According to SevenNet-l3i5 (machine-learned potential), ordered Ta<sub>0.5</sub>Nb<sub>0.5</sub>W<sub>2.5</sub>Mo<sub>0.5</sub> (R3m) has a lowest optical phonon frequency at Γ (imaginary shown as negative) of 88.97 cm⁻¹.
At the PBEsol level, Hf7V (P-6m2) (+2% biaxial strain in the (0001) plane) (remark: doubtful) shows a strain energy of 9.059 meV/atom and an average in-plane normal stress (+ tensile, − compressive) of 3.291 GPa.
According to r2SCAN, ordered BaZr<sub>0.5</sub>Ti<sub>0.5</sub>O<sub>3</sub> (I4mm) (on the lattice of Pb2ZrTiO6) has an avg. NN distance r<sub>NN</sub> of 2.155 angstrom and an average distance from the Ba site to its 8 nearest neighbors of 2.859 angstrom.
At the PET-OMat-S (machine-learned potential) level, Sr<sub>2</sub>AgAuAs<sub>2</sub> (P-6m2) shows a formation energy of -0.9 eV/atom.
According to optB88-vdW, NbW (Cmmm) (+0.75% uniaxial strain along [010]) has a lowest optical phonon frequency at Γ (imaginary shown as negative) of 164.3 cm⁻¹.
According to LDA, WMo3S6Se2 (Cm) (at 1.5 GPa) has a calculated E<sub>g</sub>^dir of 1.383 eV.
According to PBE, α-titanium has an average DOS within approximately ±0.2 eV of the Fermi level of 1.093 states/eV per atom and a Fermi-surface average of v<sub>F</sub> of 2.711 10⁵ m/s.
At the HSE06@PBE level, 2H-tin disulfide (-1% biaxial strain in the (0001) plane) shows a calculated band gap of 2.1 eV. In experiments on unstrained SnS2 (hexagonal, P-3m1), the band gap is 2.3 eV.
At the PBE level, Pb<sub>2</sub>ZnReO<sub>6</sub> (Fm-3m) shows a net magnetization of 0.1 μ_B/atom.
At the PBE+D3(BJ) level, ordered BiSbS<sub>1.5</sub>Te<sub>1.5</sub> (Cm) (+2% biaxial strain in the (010) plane, other dimensions held) shows an avg. NN distance r<sub>NN</sub> of 2.831 angstrom, a minimum first-shell coordination distance d<sub>min</sub> of Sb of 2.697 angstrom and a maximum first-shell Sb–neighbour separation r<sub>max</sub> of 2.786 angstrom.
At the PBE level, InGaCuO<sub>4</sub> (R3m) shows an average volume per atom of 12 Å^3/atom.
At the MEAM (force field) level, CSi<sub>7</sub> (R3) (-1% uniaxial strain along [11-20]) shows a strain energy of -18.73 meV/atom and a uniaxial stress (tension positive) of -1.178 GPa.
At the PBE+D3(BJ) level, NbW3S7Se (Pm) (+1% uniaxial strain along [100]) shows an average volume per atom of 18 Å^3/atom.
According to PBE+U, ZrGe<sub>2</sub>S<sub>2</sub>O<sub>4</sub> (P1) has an average volume per atom of 18 Å^3/atom.
At the PBEsol level, copper zinc titanium sulfide (Cu2ZnTiS4) (I-42m, No. 121) shows an average volume per atom of 18 Å^3/atom.
At the PET-OMat-S (machine-learned potential) level, NiAl (nickel monoaluminide) (P4/mmm) (on the lattice of TiAl) shows a lowest optical phonon frequency at Γ (imaginary shown as negative) of 43.62 cm⁻¹.
At the PBE level, In<sub>2</sub>ScAlO<sub>6</sub> (Cm) (-3% uniaxial strain along [100]) shows a conduction-band effective mass of 0.30 m_e.
According to MACE-MPA-0 (machine-learned potential), spinel magnesium cobaltite (started as Fd-3m) has a B<sub>0</sub> of 150 GPa.
According to PBE, RuNi (R-3m) (+0.8% biaxial strain in the (0001) plane) has an average DOS within approximately ±0.2 eV of the Fermi level of 1.416 states/eV per atom, a Fermi-surface average of v<sub>F</sub> of 3.551 10⁵ m/s, a strain energy of 2.489 meV/atom and an average in-plane normal stress (+ tensile, − compressive) of 4.223 GPa.
At the PBEsol level, Ga<sub>6</sub>P<sub>5</sub>As (P-4m2) (+0.5% uniaxial strain along [100]) (remark: doubtful) shows a conduction-band effective mass of 0.31 m_e.
At the HSE06 level, ordered Ga<sub>0.75</sub>Al<sub>0.25</sub>N (C2/m) (on the lattice of Sc3AlN4) shows a calculated E<sub>g</sub>^dir of 1.480 eV. When Ga0.75Al0.25N (alloy, P63mc) is measured, the band gap is 3.95 eV (film, 106 nm, 300 K, spectroscopic ellipsometry).
At the PBE level, ordered ZnGa<sub>0.5</sub>Al<sub>1.5</sub>O<sub>4</sub> (Cm) (-3% uniaxial strain along [001], other dimensions held) shows a calculated E<sub>g</sub>^dir of 2.298 eV.
According to PET-OMat-S (machine-learned potential), NiCuAl2 (P4/mmm) (+2% uniaxial strain along [001]) has an average volume per atom of 13 Å^3/atom.
According to SevenNet-l3i5 (machine-learned potential), La<sub>2</sub>TiGaO<sub>6</sub> (R-3) has a formation energy of -2.9 eV/atom.
According to LDA, CdHgPF (P-6m2) has an average DOS within approximately ±0.2 eV of the Fermi level of 0.137 states/eV per atom.
According to LDA, ordered MnTe<sub>0.75</sub>Se<sub>0.25</sub> (Pm-3m) (remark: not the ground state) has a formation energy of 0.3 eV/atom.
At the PBE level, Pd3Ag3Sn2 (P4mm) (at 10 GPa) shows a calculated band gap of 0.0 eV.
At the vdW-DF-cx level, HfZrSe3S3 (Pm) shows a calculated band gap of 0.2 eV.
At the WC level, Ti<sub>2</sub>Ni (Fd-3m) (at 1.5 GPa) (remark: doubtful: the average over energy may be far from the value at the Fermi level itself, and can even change the other way) shows an average DOS within approximately ±0.4 eV of the Fermi level of 1.458 states/eV per atom.
At the MS2 level, LiMnVF6 (P42nm) shows a net magnetization of 0.8 μ_B/atom.
According to HSE06, Sr<sub>2</sub>FeNbO<sub>6</sub> (strontium iron niobate) (P4/mmm) (+4.5% biaxial strain in the (110) plane) has a maximum atom-resolved spin moment of 4.246 μ_B.
According to PBE+D3, Bi<sub>2</sub>Sr<sub>2</sub>CdCu<sub>2</sub>O<sub>8</sub> (I4/mmm) (remark: doubtful) has an average DOS within approximately ±0.4 eV of the Fermi level of 0.167 states/eV per atom.